formula  space group  system  observed  functional  remark  result
Nb3VMo2Al2  C2  -  -  PET-OMAD-S (machine-learned potential)  -  aggregate shear-wave velocity V$_{S}$ 3.093 km/s; θ$_{D}$ from elastic constants 411.4 K
2H-gallium phosphide  -  -  GaP (P63mc): a = 3.842, c = 6.335 Å (nanostructure, synchrotron X-ray diffraction)  DFT (r2SCAN)  -  lattice parameter a 3.841 Å; cell parameter along the c axis 6.336 Å
CeP2  P21/c  (010) surface, 6.2 Å film  -  BEEF-vdW  -  theoretical band gap 0.00 eV
orthorhombic Ca$_{2}$AgIn (001) surface  Pmma  d$_{slab}$ = 10.5 Å  -  MS1  doubtful: it includes the strain energy of another functional's geometry  surface formation energy 0.71 J m⁻²
trigonal AlSnO$_{3}$  P$\bar{3}$1m  Cd$_\text{Al}$, 1 out of 6  -  mBEEF  -  net magnetic moment of the simulation cell (spin only) 1 μ_B; maximum local spin moment 0.118 μ_B
In2Al3As4Sb  I-4m2  neutral Li interstitial, 30-atom cell  -  DFT (r2SCAN)  -  maximum host-atom displacement 0.129 Å
6H-BaFeO3  P63/mmc  Cl substituting for Fe (site 2 of 2), 1 in 6  -  hybrid DFT (HSE06)  doubtful  ΔE$_{sub}$ 5.13 eV
rhombohedral Ba$_{2}$AuP  R$\bar{3}$m  -  -  MACE-MPA-0 (machine-learned potential)  -  formation enthalpy -0.87 eV/atom
cubic InNiSn  F$\bar{4}$3m  Sn$_\text{In}^{×}$, 24-atom simulation cell, with respect to the elemental phases  -  rMS-RPBEl  -  defect formation enthalpy ΔH$_{f}$ -0.06 eV
orthorhombic Ca$_{3}$Mn$_{2}$O$_{7}$  Cmc2$_{1}$  Cl$_\text{O}$ (site 3 of 4), 1 out of 28  -  r²SCAN+rVV10  not the ground state  net magnetic moment of the simulation cell (spin only) 25 μ_B; maximum local spin moment 2.813 μ_B
trigonal Mg$_{6}$RhAg$_{2}$  P$\bar{3}$m1  -  -  r²SCAN-L  -  N(E) within ~0.4 eV of E$_{F}$ 0.361 states/eV per atom
Ca2ZrPt3Ge4  P-4m2  -  -  hybrid DFT (HSE06)  -  formation enthalpy -0.85 eV/atom